Computed values

We ran MS1 on MoP in P63/mmc and found that its calculated electronic band gap is 0.00 eV. In the lab, MoP (P-6m2) shows a band gap of 0 eV (a metal, no gap).